PET-MAD-S 1.6 (machine-learned potential) predicts that InN$_{3}$Sc$_{2}$ in I4/mmm, #139 (-1.5% biaxial strain in the (001) plane) has a wavenumber of the lowest-lying optical phonon at the Brillouin zone centre (negative if imaginary) of 147.8 cm⁻¹. rVV10 gives NbS$_{2}$Se$_{2}$W in P-6m2, #187 a density of states N(E) averaged over approximately E$_{F}$ ± 0.2 eV of 0.484 states/eV per atom. GGA-PBE predicts that a two-dimensional structure of ordered Sb$_{2}$S$_{1.5}$Te$_{1.5}$ (+2% biaxial strain in its plane) has a theoretical lowest direct bandgap of 1.030 eV. GGA-PBE predicts that spinel zinc indate (remark: doubtful) has a K$_{0}$ of 135 GPa. EAM (force field) gives Co$_{2}$NiW$_{3}$ in P-3m1, #164 (remark: without LO-TO splitting) an ω$_{max}$(Γ) of 245 cm⁻¹. PW91 predicts that HgIPSr in Pmm2, #25 (on the lattice of SrHgPBr) has a theoretical lowest direct bandgap of 1.039 eV. PET-OMat-S (machine-learned potential) gives ordered Cd$_{0.5}$Zn$_{0.5}$S$_{0.75}$Se$_{0.25}$ in P3m1, #156 a c$_{44}$ of 20.18 GPa, a ν (Hill average) of 0.322, a polycrystalline longitudinal sound velocity of 4.287 km s⁻¹, a speed of sound (shear waves, polycrystal) of 2.197 km s⁻¹ and an elastic Debye temperature θ$_{D}$ of 254.2 K. GGA-PBE predicts that ordered SrZr$_{0.5}$Hf$_{0.5}$O$_{3}$ in Amm2, #38 has a m$_{e}$* of 0.60 mₑ. AM05+U predicts that thiospinel MnS$_{4}$Sc$_{2}$ (+1.6% uniaxial strain along [001]) has a largest atomic spin magnetic moment of 4.524 Bohr magnetons. In the lab, unstrained MnS4Sc2 (cubic spinel, Fd-3m) shows an ordered moment of 5.27 μB (single crystal, for Mn, 1.38 K, single-crystal neutron diffraction refinement). GGA-PBE gives GeSi7C8 in P3m1 (+1.5% uniaxial strain along [0001], other dimensions held) an average nearest-neighbor distance ⟨d$_{NN}$⟩ of 1.910 angstrom, a min. C–1NN distance of 1.903 angstrom and a longest center-to-vertex distance in the C coordination polyhedron of 2.034 angstrom. PBE+U gives CrO$_{13}$Pb$_{4}$V$_{3}$ in R3m, #160 a mean atomic volume of 13 Å^3/atom. revPBE predicts that I$_{3}$PSc$_{2}$ in P4/mmm, #123 has a theoretical band-gap energy of 0.0 eV. GGA-PBEsol gives Bi$_{2}$Cu$_{2}$Zr in P-3m1, #164 a heat of formation of -0.1 eV/atom. PET-MAD-S 1.6 (machine-learned potential) predicts that Si8CGe7 in C2 (+1.5% biaxial strain in the (001) plane) has a mean atomic volume of 20 Å^3/atom. r²SCAN gives niobium phosphide in Fm-3m, #225 a mean atomic volume of 16 Å^3/atom. GGA-PBE predicts that Al$_{2}$Zn in P-3m1, #164 (-2% biaxial strain in the (0001) plane) (remark: doubtful: the k-mesh, or the interpolation on it, may be too coarse; without LO-TO splitting) has an ω$_{max}$(Γ) of 265 cm⁻¹. DFT-LDA gives GeO$_{6}$Sc$_{2}$Ti in R3, #146 (+2% biaxial strain in the (0001) plane, other dimensions held) an average in-plane stress (σ$_{xx}$ + σ$_{yy}$)/2 (tensile > 0) of 8.322 GPa. PBE+D3(BJ) gives Se$_{4}$SnV in P2/m, #10 (+2.4% uniaxial strain along [001]) a magnetization M of 0.1 μB/atom. GGA-PBE predicts that stishovite (silica) in P4$_{2}$/mnm, #136 (at 5 GPa) has a c$_{33}$ of 717.8 GPa and a c$_{44}$ of 237.9 GPa. Experimentally, SiO2 (stishovite (rutile structure), P42/mnm) at ambient pressure has a C33 of 776 GPa (298 K) and a C44 of 252 GPa (298 K). PET-MAD-S 1.6 (machine-learned potential) predicts that InGa2P2As in P3m1 (at 6 GPa) has a mean atomic volume of 21 Å^3/atom. DFT-LDA gives BaSrHf2O6 in P4/mmm (remark: doubtful) a harmonic average of the effective mass of holes over crystal directions of 1.185 mₑ. GGA-PBE gives AgAlCo in I4mm, #107 a Fermi-surface average of v$_{F}$ of 4.371 10⁵ m/s. GGA-PBE predicts that O$_{8}$V$_{3}$W in Cmmm, #65 has a mean atomic volume of 10 Å^3/atom. GFN1-xTB (tight binding) gives W4Se7Te in Cm (-1.2% biaxial strain in the (100) plane) a harmonic average of the effective mass of holes over crystal directions of 1.203 mₑ, a total energy per atom referenced to zero strain of 3.399 meV/atom and an average in-plane stress (σ$_{xx}$ + σ$_{yy}$)/2 (tensile > 0) of -2.438 GPa. SevenNet-l3i5 (machine-learned potential) predicts that TiTaC2 in P4/mmm has a K$_{0}$ of 292 GPa. mBJ predicts that InGa3Al2N6 in Cm has a m$_{e}$* of 0.27 mₑ. PET-OMAD-S (machine-learned potential) gives AlMg$_{4}$Sb in R-3m, #166 a Hill shear modulus of 25.02 GPa, a polycrystalline Young's modulus (Hill) of 62.28 GPa, a c$_{11}$ of 74.03 GPa, a c$_{12}$ of 22.89 GPa, a c$_{13}$ of 23.91 GPa and a c$_{33}$ of 76.33 GPa. GGA-PBEsol gives thallium gallium telluride in I4/mcm, #140 (remark: without LO-TO splitting) an ω$_{max}$(Γ) of 220 cm⁻¹. PBE+U predicts that Fe3NiTi2O8 in C2/c has a cell length a of 10.59 angstrom, a length of lattice vector b of 6.074 angstrom, a lattice parameter c of 10.60 angstrom and an angle between the a and c axes of the conventional cell of 110.8 °. GGA-PBEsol gives Hf2ZrTiO8 in Cm (+1.5% uniaxial strain along [001]) a m$_{e}$* of 0.98 mₑ. HSE predicts that Ca$_{3}$GeO in Pm-3m, #221 (on the lattice of Ca3PbO) has a theoretical band-gap energy of 0.7 eV. Experiment gives Ca3GeO (Imma) an optical gap of 0.8 eV (from a Tauc plot for a direct gap, at room temperature, by diffuse reflectance, on a pressed powder). GGA-PBEsol predicts that cubic bismuth dioxide has a density of states N(E) averaged over approximately E$_{F}$ ± 0.4 eV of 0.568 states/eV per atom.